Y3CdAlS7 (P63), (0001)-plane biaxial strain: +1.5%, cell clamped out of plane; PBEsol; calculated minimum direct band gap: 2.205 eV
cubic calcium fluoride, shear strain of +2.25% between the [001] and [110] directions; r2SCAN (remark: without LO-TO splitting); maximum zone-center phonon frequency (no LO-TO splitting): 332 cm⁻¹ [expt.: unstrained CaF2 (fluorite, Fm-3m): highest zone-centre phonon = 320 cm⁻¹ (Raman spectroscopy)]
TaWSe4 (P-6m2); rVV10; formation energy from the elements: -0.58 eV per atom
SiPb (Pm-3m); PBE (remark: doubtful: it includes the strain energy of another functional's geometry); relative total energy (I-4m2 phase taken as zero): 23.48 meV atom⁻¹
A15 Cr3Ge; PBE; mean atomic volume: 12.0 Å3/atom
TiSSe, 2D sheet; rSCAN; mean density of states in a window of roughly ±0.2 eV centred on EF: 0.204 states/eV per atom
P2Se5 (phosphorus pentaselenide) (Fdd2), biaxially strained by +1.2% in the (100) plane; PBEsol; conduction-band effective mass: 0.52 m₀
In8P3As5 (Pm); r2SCAN; calculated minimum direct band gap: 0.375 eV